Calculated properties

Task: estimate the PBE result for a sheet of AlN (uniaxial strain of -1.6% parallel to the shortest primitive vector).
Answer: electron affinity 2.38 eV

Q: What does r²SCAN give for Na2InAl in F-43m?
A: The volume is 22.3 Å³/atom.

Q: What does SevenNet-0 (machine-learned potential) give for PtPdGeSi in Pm?
A: The formation energy is -0.56 eV/atom.

Q: What does PBE give for Pb4S3Se in R-3m (+1.5% shear strain between [1-100] and [0001])?
A: The mean distance to the nearest neighbour is 3.009 Å, the shortest distance from S to its first shell of neighbours is 2.998 Å and the longest distance from S to its first shell of neighbours is 3.033 Å.

Task: estimate the GFN1-xTB (tight binding) result for zinc-blende GaP in F-43m.
Answer: volume 22.5 Å³/atom
In experiments on GaP (F-43m), the volume is 20.24 Å³/atom (diffraction).

Q: What does r²SCAN give for HfNbCN in P-6m2?
A: The volume is 13.5 Å³/atom.

Q: What does PBE give for alpha-AlLiO2 (+0.8% uniaxial deformation along [1-100])?
A: The mean transverse strain is -0.131 %.

Task: estimate the LDA result for ZnHgS2 in P3m1 (remark: without LO-TO splitting).
Answer: highest zone-center phonon 338 cm-1